Formula, Symmetry, System, Theory, Remark, Volume [Å³/atom], experimental value
Fe₃VO₆, "R3, no. 146", -, r2SCAN meta-GGA, not the ground state; doubtful, 10.1, -
MnTi₄, "I4/m, no. 87", -, r2SCAN+rVV10, -, 15.5, -
cubic tantalum carbide, -, -1.6% biaxial strain in the (110) plane, r2SCAN meta-GGA, -, 10.9, unstrained TaC (Fm-3m): volume = 11.04 Å³/atom (diffraction)
Co₃PtSr₂, "R3̄m, no. 166", -, HSE06 hybrid DFT, -, 20.3, -